We ran DFT (LDA) on PbHgSeTe (P3m1) and found that its lattice constant a is 4.316 Å, its lattice constant c is 8.520 Å, its density is 7.422 g/cm³ and its mean distance to the nearest neighbour is 2.772 Å. When LuBiAl2O6 (P4/mmm) (at 5 GPa) is calculated with MACE-MPA-0+D3(BJ) (machine-learned potential), the lowest optical phonon at the zone centre (negative if imaginary) is -257.9 cm⁻¹. We ran DFT-PBEsol on zincblende SnGe and found that its bulk modulus is 52 GPa. When HfGe2SiO8 (Pmmm) (+0.5% uniaxial strain along [001]) is calculated with DFT-PBEsol, the longest distance from O to its first shell of neighbours is 2.033 Å and the mean transverse strain is -0.042 %. When Sn₃Hf₃N₈ (P6̄) is calculated with DFT-PBE (remark: doubtful), the hole mass (harmonic mean over directions) is 1.228 m_e. When BSbGaAl₂As₅ (R3m) is calculated with HSEsol, the computed band gap is 0.00 eV. We ran PBE+D3(BJ) on WTaSSe₃ (P3m1) ((0001) in-plane biaxial strain of -0.75%) and found that its density of states within about 0.2 eV of the Fermi level is 0.440 states/eV per atom, its energy relative to the unstrained cell is 1.784 meV/atom and its mean in-plane stress, positive in tension is -1.797 GPa. We ran DFT (LDA) on Au₄V (I4/m) ((110) in-plane biaxial strain of +2.4%) and found that its net moment is 0.36 μB/atom. In experiments on unstrained Au4V (I4/m), the saturation moment per atom is 0.2013 μB (pulsed-field magnetization). When a two-dimensional crystal of RhFeO₄ is calculated with DFT (LDA), the density of states within about 0.2 eV of the Fermi level is 0.905 states/eV per atom, the spin polarisation near the Fermi level is -21.52 % and the largest spin moment on one atom is 1.751 μB. When TiVO4 (I-4m2) is calculated with DFT-PBEsol, the volume is 11.0 Å³/atom. When gamma′-AlNi₃ (at 12 GPa) is calculated with DFT-PBEsol, the density of states within about 0.2 eV of the Fermi level is 0.890 states/eV per atom, the mean Fermi velocity is 2.424 10⁵ m/s, the spin polarisation near the Fermi level is -32.91 %, the largest spin moment on one atom is 0.221 μB, the Drude plasma energy (mean over directions) is 4.550 eV and the resistivity times mean free path, ρλ (mean over directions) is 8.933 10⁻¹⁶ Ω m². Experimentally, AlNi3 (cubic Cu3Au type (L1_2), Pm-3m) at ambient pressure has an ordered moment of 0.075 μB (for Ni, magnetisation). When ZrSiSe₄ (P4̄m2) (at 0.5 GPa) is calculated with DFT-PBEsol, the lattice constant a is 4.403 Å, the lattice constant c is 6.834 Å, the density is 5.455 g/cm³, the mean distance to the nearest neighbour is 2.535 Å and the mean distance from the Si site to its 8 nearest neighbours is 2.776 Å. We ran RPBE+D3 on a two-dimensional crystal of Bi₂Se₂Te (biaxial strain ε∥ = +1.6%) and found that its computed smallest direct gap is 1.286 eV. When Zn₃CdO₄ (P4̄3m) is calculated with MACE-MPA-0+D3(BJ) (machine-learned potential), the volume is 13.1 Å³/atom. We ran DFT-HSE06 on a sheet of VReS4 (-2% biaxial strain in its plane) and found that its ionization energy is 6.14 eV. When CrWO₆ (Cmm2) is calculated with DFT-PBE, the volume is 13.6 Å³/atom. We ran PET-OMat-S (machine-learned potential) on Ni₅PtSi₃ (Amm2) ((001) in-plane biaxial strain of +1.2%) (remark: doubtful: it relaxed to a cell whose proportions differ from the given one's by over 8%) and found that its energy relative to the unstrained cell is 2.408 meV/atom and its mean in-plane stress, positive in tension is 2.600 GPa. When Cd₆S₅Se (Cm) is calculated with DFT-PBEsol, the computed band gap is 0.92 eV. When stishovite (SiO₂) (uniaxial strain ε = -1.5% along [100]) is calculated with PBE+D2, the mean electronic relative permittivity is 3.445. Experiment gives unstrained SiO2 (α-quartz, P3121) an electronic permittivity of 2.4. We ran DFT-PBE on MoWSe₂Te₂ (P3m1) (shear strain of +6.75% between the [112̄0] and [0001] directions) and found that its computed band gap is 0.58 eV. We ran PET-OMAD-S (machine-learned potential) on a two-dimensional crystal of Ga₂SeS and found that its mean in-plane Young's modulus of the sheet is 70.70 N/m. We ran DFT-PBEsol on TiZrO₄ (P4̄m2) (at 6 GPa) (remark: doubtful) and found that its mean electron mass is 1.00 m_e. When Au₂PdPt (P2/m) is calculated with EAM (force field), the volume is 15.8 Å³/atom. When Zn8S5Se3 (P3m1) (+1% biaxial strain in the (0001) plane) is calculated with Stillinger-Weber (force field), the energy relative to the unstrained cell is 1.731 meV/atom and the mean in-plane stress, positive in tension is 1.315 GPa.